DFT results

- Sr4CoIr3O12 (P-1): r2SCAN meta-GGA magnetic moment 0.40 μB per atom
- (150)-oriented LaAu4Ge2 surface (Cmmm): r2SCAN meta-GGA WF 4.26 eV
- orthorhombic CaHfO3 (Pnma): a search for hops corrected in HSE06 (with a learned potential, which alone relaxed some or all structures) (remark: here with no correction for the supercell's size) HSE06 migration energy for three-dimensional vacancy-mediated O diffusion 0.71 eV
- Ba7Sr8NiO16 (C2/m): r2SCAN meta-GGA ΔE_f -2.67 eV atom⁻¹
- (210)-oriented CaTlBi2 surface (P4/mmm): r²SCAN+rVV10 WF 3.38 eV
- MoN2 (P-6m2), He interstitial: r2SCAN meta-GGA (remark: in a cell of 24 atoms) He binding energy (one added atom) -3.03 eV, ΔV on adding one He atom 3.5 Å^3
- MnFeCo6 (Amm2): r²SCAN+rVV10 surface energy γ of the lowest-energy face in its most stable termination 2.71 J/m^2, work function of the most stable termination of the lowest-energy surface 4.88 eV
- CaCu5-type ThIr5: r2SCAN meta-GGA calculated band-gap energy 0.00 eV; vs lab value: band gap 0 eV (D2_d, a metal, no gap)
- LaAu2 (Imma): DFT (PBEsol) magnetic moment 0.00 μB per atom
- ZrTiAs (I4/mmm): r²SCAN+rVV10 shear modulus 80 GPa, Young's modulus 203 GPa
- MgCd2Zn2S5 (I-4m2): a hybrid's calculation of manganese's light (HSE06 ΔSCF on r²SCAN+U's structure, scaled to measurement) emission energy E_em of Mn²⁺ 2.179 eV
- Pr4Rh3Cu (Pmm2): r²SCAN+rVV10 V/N 23.1 Å3/atom